| crystal | space group | case | lab value | method | remark | result |
|---|---|---|---|---|---|---|
| Ba3TaTi2O9 (barium tantalum titanium oxide) | P4/mmm | -3% uniaxial strain along [100] | - | SevenNet-l3i5 (machine-learned potential) | - | volume 13.4 Å³/atom |
| Na2Li2OTe | R3m | - | - | HSE06@PBE | - | computed band gap 1.73 eV |
| NaPF6 | Fm-3m | - | a = 7.61 Å (cubic), density 2.369 g/cm³ (298 K) | DFT-PBEsol | - | lattice constant a 7.818 Å; density 2.335 g/cm³; mean distance to the nearest neighbour 1.708 Å |
| NaAg2NiF6 (sodium silver nickel fluoride) | P1 | - | - | PBE+U | - | computed gap between filled and empty bands at the mesh's k-points, which can be wider than the band gap (0 if under 0.1 eV) 0.00 eV |
| ZrTi3O8 (zirconium titanium oxide) | C222 | - | - | DFT-PBEsol | - | electron effective mass 0.63 m_e |
| SnO2 (tin oxide) | P3_221 | - | SnO2 (P42/mnm): electron mass 0.3 m_e (density-of-states) | DFT-r2SCAN | - | electron effective mass 0.37 m_e |
| In2Ga4AlAs7 | Imm2 | - | - | PET-OMat-S+D3(BJ) (machine-learned potential) | - | elastic Debye temperature 290.2 K |
| Sn2ZrNbO6 | Pmm2 | - | - | MACE-MPA-0 (machine-learned potential) | - | formation energy -2.28 eV/atom |
| LiNbO3 (lithium niobium oxide) | P2_1/c | -1.5% uniaxial strain along [100] | unstrained LiNbO3 (trigonal, R3c): band gap 4.0 eV | DFT-HSE06 | - | computed band gap 4.89 eV |
| Ge3Si7 | Cm | -1.2% uniaxial strain along [100] | - | GFN1-xTB (tight binding) | doubtful: the gap is so narrow that the bands may be inverted | electron effective mass 0.33 m_e |
| NbCrAlC (niobium chromium aluminum carbide) | P6_3mc | - | - | DFT-PBE | doubtful: it includes the strain energy of another functional's geometry | formation energy -0.34 eV/atom |
| Sr2SbVO6 | P4/mmm | - | - | revPBE | doubtful: it includes the strain energy of another functional's geometry | formation energy -2.11 eV/atom |
| Co2Ir intermetallic | I4/mmm | at 10 GPa | - | DFT-PBE | - | density of states within about 0.4 eV of the Fermi level 1.287 states/eV per atom; largest spin moment on one atom 1.430 μB |
| BaZrS3 (barium zirconium sulfide) | P6_3/mmc | - | - | DFT (LDA) | - | formation energy -1.94 eV/atom |
| 2H-BaCoO3 | P63/mmc | -1% biaxial strain in the (0001) plane | BaCoO3 (P63/mmc): ordered moment 0.53 μB (for Co, by neutron diffraction, on a powder) | DFT-PBEsol | - | density of states within about 0.2 eV of the Fermi level 0.473 states/eV per atom; spin polarisation near the Fermi level -93.75 %; largest spin moment on one atom 0.788 μB; energy relative to the unstrained cell 2.132 meV/atom; mean in-plane stress, positive in tension -2.392 GPa |
| marcasite FeS2 | Pnnm | - | FeS2 (Pa-3): electronic permittivity 21.32 (infrared reflectivity oscillator fit), refractive index 3.07 | DFT-PBE | doubtful | mean electronic relative permittivity 20.26; long-wavelength refractive index (mean over directions) 4.501 |